{"formula": "ordered NbPSe0.75S0.25", "sg": "#5", "xc": "GGA-PBEsol", "V/N [Å^3/atom]": 16.7}
{"formula": "ordered Hf0.5Ti0.5GeSi (110)", "sg": "#22", "case": "4.3 Å slab", "xc": "GGA-PBEsol", "surface formation energy [J m⁻²]": 1.45}
{"formula": "ordered Cd0.25Zn0.75O", "sg": "#156", "case": "neutral zinc antisite on the cadmium site (Zn_Cd) (site 2 of 2), 48-atom supercell", "xc": "GGA-PBE", "computed largest spacing between adjacent energy levels near the Fermi level [eV]": 0.233, "computed occupied-unoccupied gap [eV]": 0.233, "experiment": "Cd0.25Zn0.75O (alloy, P63mc): band gap 2.46 eV (film, near-band-edge luminescence)"}
{"formula": "ordered Sn0.25Si0.25Ge0.5", "sg": "#156", "case": "indium at the tin position (In_Sn) (next to 4 Ge), 1/8 substitution", "xc": "GGA-PBE", "ΔE_sub [eV]": 0.25}
{"formula": "antifluorite ReK2Cl6", "xc": "AM05", "remark": "not the ground state", "computed energy band gap [eV]": 0.82}
{"formula": "Ba2CaPbTi4O12", "sg": "I4mm", "xc": "r²SCAN", "remark": "doubtful: it includes the strain energy of another functional's geometry", "E_form [eV atom⁻¹]": -3.20}
{"formula": "InN", "sg": "F-43m", "case": "neutral In interstitial, 32-atom cell, In-rich", "xc": "GGA-PBEsol", "formation enthalpy [eV]": 6.12}
{"formula": "Ge2SiN4 (010)", "sg": "#11", "case": "7.6 Å slab", "xc": "HSE06@PBE", "computed smallest valence-to-conduction band gap at the same k-point [eV]": 2.110}